We ran GGA-PBE on a nanosheet of GeCrTe3 and found that its ionisation energy is 4.87 eV.
We ran GGA-PBEsol on L10 NiFe in P4/mmm and found that its a-axis length is 2.467 Å, its cell length c is 3.533 Å, its volumetric mass density is 8.845 g/cm³, its average nearest-neighbor distance ⟨dNN⟩ is 2.467 Å and its minimum atomic pair distance r_min is 2.467 Å. When it is measured, a = 2.533, c = 3.582 Å (tetrataenite, X-ray diffraction). When NiFe (tetrataenite, P4/mmm) is measured, the density is 8.28 g/cm³.
We ran r²SCAN on stishovite (silica) in P42/mnm, No. 136 and found that its formation energy from the elements is -2.92 eV per atom. Experimentally, it has a formation enthalpy of -874.4 kJ/mol (stishovite, 298 K).
We ran GGA-PBEsol on β-tungsten diphosphide (010) (11.1 Å film) and found that its specific surface energy is 1.70 J/m².
When AlGa2InO6 in Cm, No. 8 is calculated with GGA-PBEsol (remark: doubtful: the cell and its end members may not have kept one structure), the alloy formation enthalpy from the Cm parent compounds Ga3AlO6 and In3AlO6 is -8.429 meV atom⁻¹.
When quartz-type germanium dioxide is calculated with GGA-PBEsol, the volumetric mass density is 4.245 g/cm³, the a-axis length is 4.980 Å and the cell length c is 5.716 Å. Experimentally, GeO2 (P3221) has a density of 4.25 g/cm³ (hexagonal, 298 K) and a = 4.987, c = 5.652 Å (alpha-quartz type, 300 K, diffraction).
We ran optB86b-vdW on the point defect Va_K× (8-fold site) in potassium monofluorophosphate (K2PO3F) in Pnma, No. 62 (28-atom cell) and found that its net μ_spin per cell is 0.999 Bohr magnetons and its largest single-site spin moment (m_max) is 0.124 Bohr magnetons.
When AlGa3In2Y2N8 in Pm, No. 6 is calculated with PET-MAD-S 1.6+D3(BJ) (machine-learned potential), the formation energy from the elements is -0.83 eV per atom.
We ran PBE+D3 on the point defect Hg_Ga (site 1 of 4) in Ga2InAlN2As2 in Pmm2, No. 25 (25% Hg) and found that its electronic density of states near the Fermi level (within about 0.4 eV) is 0.198 states/eV per atom.
We ran r²SCAN on the (010) surface of InGa2AlP4 in Cm (7.8 Å film) and found that its EA is 3.72 eV.
We ran GGA-PBEsol on the point defect Va_O× (site 3 of 4) in ZrSi3O8 in P3, No. 143 (36-atom cell) and found that its average outward relaxation of the first-neighbor shell around the defect is -0.364 Å and its maximum change in position of a host atom is 0.432 Å.
When Co5Fe (001) in P2/m, No. 10 (12.0 Å film) is calculated with GGA-PBEsol, the average nearest-neighbor distance ⟨dNN⟩ is 2.422 Å, the film thickness t from the outermost nuclear positions is 10.01 Å and the minimum atomic pair distance r_min is 2.404 Å.
We ran GGA-PBEsol on orthorhombic iron tetraboride (010) (5.3 Å film) and found that its electronic density of states near the Fermi level (within about 0.2 eV) is 0.434 states/eV per atom, its spin polarization around the Fermi energy is -30.02 % and its largest single-site spin moment (m_max) is 0.531 Bohr magnetons.
We ran r²SCAN on Yb4SeS3 in Pm-3m and found that its cell volume per atom is 22.3 Å^3/atom.
We ran MS2 on SnTiSi2O8 in P3m1, No. 156 (remark: doubtful: it includes the strain energy of another functional's geometry) and found that its alloy formation enthalpy from the P3m1 parent compounds TiSi3O8 and TiSn3O8 is 0.966 meV atom⁻¹.
We ran PBEsol+D3 on BiK2SbO6 in R3, No. 146 and found that its formation energy from the elements is -1.44 eV per atom.
We ran HSE06@PBE on Zn2BeS3 (11-20) in P3m1, No. 156 (3.7 Å film) and found that its calculated E_gap is 4.57 eV.
When the point defect Va_Si× (site 7 of 8) in ordered Ge0.2Si0.8 in R3m, No. 160 (30-atom cell, Ge-rich) is calculated with rev-vdW-DF2 (remark: doubtful: it includes the strain energy of another functional's geometry), the E_form is 3.35 eV.
We ran GGA-PBE on rutile tin dioxide (100) (7.2 Å film) and found that its calculated lowest direct bandgap is 1.626 eV. Measurements on bulk SnO2 (P42/mnm) find a band gap of 3.54 eV.
When the point defect Va_F× in PtCdF6 in R-3, No. 148 (32-atom cell) is calculated with HSE, the calculated largest eigenvalue gap in the neighborhood of the Fermi level is 3.163 eV, the calculated electronic gap between occupied and empty levels is 3.163 eV, the net μ_spin per cell is 1 Bohr magnetons and the largest single-site spin moment (m_max) is 0.476 Bohr magnetons.
When B2 AlSc in Pm-3m, No. 221 is calculated with r²SCAN, the electronic density of states near the Fermi level (within about 0.2 eV) is 0.357 states/eV per atom and the avg. Fermi velocity vF is 5.074 10⁵ m/s.
We ran GGA-PBE on Sb2SeTe2 in Cm, No. 8 and found that its a-axis length is 21.23 Å, its cell length b is 4.241 Å, its cell length c is 7.324 Å, its volumetric mass density is 5.857 g/cm³, its average nearest-neighbor distance ⟨dNN⟩ is 2.959 Å and its lattice angle β of the conventional cell is 96.64 deg.
We ran GGA-PBE on the (001) surface plane of manganese sulfide (MnS) in Fm-3m, No. 225 (14.9 Å film) (remark: not the ground state) and found that its calculated E_gap is 0.00 eV.
We ran GGA-PBE on Si4Ge3C in P-43m and found that its a-axis length is 5.298 Å.